{"compound": "Ni2AuSn", "space_group": "P4/mmm", "method": "LDA", "N(E) within ~0.2 eV of EF [states/eV per atom]": 0.537, "⟨vF⟩ [10⁵ m/s]": 4.113}
{"compound": "gray tin (elemental tin)", "system": "at a pressure of 3 GPa", "method": "LDA", "N(E) within ~0.2 eV of EF [states/eV per atom]": 0.074}
{"compound": "CCr2N2Zr", "space_group": "#107", "system": "biaxially strained by -1.2% in the (001) plane", "method": "r²SCAN+rVV10", "N(E) within ~0.2 eV of EF [states/eV per atom]": 0.403, "spin polarization near EF [%]": 64.38, "largest local magnetic moment (spin contribution) [Bohr magnetons]": 2.823}
{"compound": "AlCuNi", "space_group": "#107", "system": "biaxially strained by -1% in the (100) plane", "method": "LDA (VWN)", "N(E) within ~0.2 eV of EF [states/eV per atom]": 0.442, "⟨vF⟩ [10⁵ m/s]": 6.679}
{"compound": "rock-salt zirconium(III) nitride", "space_group": "#225", "method": "GGA-PBEsol", "N(E) within ~0.2 eV of EF [states/eV per atom]": 0.325, "⟨vF⟩ [10⁵ m/s]": 10.39, "arithmetic mean of the Voigt and Reuss shear moduli [GPa]": 162.6, "E_Hill [GPa]": 406.2, "elastic stiffness c11 [GPa]": 589.8, "elastic stiffness c12 [GPa]": 110.2, "experimental value": "shear modulus 153 GPa (rock salt, average shear modulus), Young's modulus 510 GPa (fcc), C11 471 GPa (rock salt), C12 88 GPa (295 K, neutron scattering)"}
{"compound": "A15 vanadium-gallium", "space_group": "#223", "method": "RPBE", "N(E) within ~0.2 eV of EF [states/eV per atom]": 1.876}
{"compound": "FeNbO4", "space_group": "Cmmm", "method": "PW91", "remark": "not the ground state; doubtful", "N(E) within ~0.2 eV of EF [states/eV per atom]": 0.233, "spin polarization near EF [%]": -30.25}
{"compound": "Ge2Si3Sn", "space_group": "#156", "system": "(10-10) in-plane biaxial strain of +2.4%, no out-of-plane cell relaxation", "method": "GGA-PBEsol", "N(E) within ~0.2 eV of EF [states/eV per atom]": 0.096, "elastic strain energy [meV/atom]": 13.26, "average in-plane stress (tensile positive) [GPa]": 3.740}
{"compound": "HfN3TiZr", "space_group": "#107", "method": "r²SCAN", "N(E) within ~0.2 eV of EF [states/eV per atom]": 0.335}
{"compound": "CN4Ti3V2", "space_group": "#166", "system": "under uniaxial strain of +2.4% in the [11-20] direction", "method": "LDA", "N(E) within ~0.2 eV of EF [states/eV per atom]": 0.501, "elastic strain energy [meV/atom]": 7.491, "stress along the uniaxial loading direction (positive for tension) [GPa]": 11.48}
{"compound": "NaAg4Sb2", "space_group": "R-3m", "system": "+3% uniaxial strain along [1-100]", "method": "WC", "N(E) within ~0.2 eV of EF [states/eV per atom]": 0.288}
{"compound": "GePd3Si2Ti3", "space_group": "#189", "system": "biaxially strained by -3.6% in the (0001) plane", "method": "r²SCAN", "N(E) within ~0.2 eV of EF [states/eV per atom]": 0.557, "elastic strain energy [meV/atom]": 35.96, "average in-plane stress (tensile positive) [GPa]": -11.10}
{"compound": "Al7Si", "space_group": "#123", "method": "optB86b-vdW", "N(E) within ~0.2 eV of EF [states/eV per atom]": 0.374}
{"compound": "Ag4Te3", "space_group": "#166", "method": "GGA-PBEsol", "N(E) within ~0.2 eV of EF [states/eV per atom]": 0.544}
{"compound": "BiGaN2", "space_group": "#166", "method": "MS2", "N(E) within ~0.2 eV of EF [states/eV per atom]": 0.080}
{"compound": "Nb3Sn (niobium-three-tin)", "space_group": "#223", "system": "constrained to the Nb3Ge lattice", "method": "GGA-PBEsol", "N(E) within ~0.2 eV of EF [states/eV per atom]": 1.322}
{"compound": "CoO4Pt2Zn", "space_group": "#10", "system": "biaxially strained by -2% in the (100) plane", "method": "GGA-PBE", "N(E) within ~0.2 eV of EF [states/eV per atom]": 0.601, "elastic strain energy [meV/atom]": 11.12, "average in-plane stress (tensile positive) [GPa]": -7.910}
{"compound": "CuHfLa2S6", "space_group": "#225", "method": "r²SCAN", "N(E) within ~0.2 eV of EF [states/eV per atom]": 0.296}
{"compound": "InNiSi", "space_group": "#107", "method": "r²SCAN+rVV10", "N(E) within ~0.2 eV of EF [states/eV per atom]": 0.513, "⟨vF⟩ [10⁵ m/s]": 8.158}
{"compound": "Fe4MnNi3Pt2", "space_group": "#6", "system": "under uniaxial strain of +1% in the [010] direction", "method": "GGA-PBE", "N(E) within ~0.2 eV of EF [states/eV per atom]": 0.698, "spin polarization near EF [%]": -43.71, "largest local magnetic moment (spin contribution) [Bohr magnetons]": 3.381, "elastic strain energy [meV/atom]": 0.710, "stress along the uniaxial loading direction (positive for tension) [GPa]": 2.066}
{"compound": "NbSe2Te2W", "space_group": "#156", "method": "rev-vdW-DF2", "N(E) within ~0.2 eV of EF [states/eV per atom]": 0.565}
{"compound": "HfWCo", "space_group": "Fmmm", "system": "-0.75% biaxial strain in the (100) plane", "method": "GGA-PBE", "N(E) within ~0.2 eV of EF [states/eV per atom]": 0.810}
{"compound": "O6SrTi2Zr", "space_group": "#155", "method": "GGA-PBE", "N(E) within ~0.2 eV of EF [states/eV per atom]": 0.422, "spin polarization near EF [%]": 62.12, "largest local magnetic moment (spin contribution) [Bohr magnetons]": 0.519}
{"compound": "Ti4TeS3", "space_group": "P-6m2", "system": "+3% shear strain between [1-100] and [11-20]", "method": "LDA", "N(E) within ~0.2 eV of EF [states/eV per atom]": 0.657}
{"compound": "Ag2CdPb", "space_group": "Fm-3m", "system": "on the lattice of Li2CdPb", "method": "GGA-PBE", "N(E) within ~0.2 eV of EF [states/eV per atom]": 0.305, "⟨vF⟩ [10⁵ m/s]": 11.50}
{"compound": "TiWAl6", "space_group": "C2/m", "method": "WC", "N(E) within ~0.2 eV of EF [states/eV per atom]": 0.241}
{"compound": "Pt5NiGe2Si", "space_group": "Pm", "method": "GGA-PBE", "N(E) within ~0.2 eV of EF [states/eV per atom]": 0.256}
{"compound": "HfSi4Ta3", "space_group": "#25", "method": "r²SCAN", "N(E) within ~0.2 eV of EF [states/eV per atom]": 0.397}
{"compound": "Ge5Pb3", "space_group": "#156", "method": "GGA-PBE", "N(E) within ~0.2 eV of EF [states/eV per atom]": 0.358}
{"compound": "As2Mg3O2Sn2", "space_group": "#139", "method": "GGA-PBEsol", "N(E) within ~0.2 eV of EF [states/eV per atom]": 0.055}
{"compound": "MnSnO3", "space_group": "R3c", "system": "-4.5% biaxial strain in the (0001) plane", "method": "GGA-PBEsol", "remark": "doubtful", "N(E) within ~0.2 eV of EF [states/eV per atom]": 0.132}
{"compound": "MoCSi", "space_group": "I4mm", "system": "+3% biaxial strain in the (001) plane", "method": "optB88-vdW", "N(E) within ~0.2 eV of EF [states/eV per atom]": 0.727, "⟨vF⟩ [10⁵ m/s]": 4.049}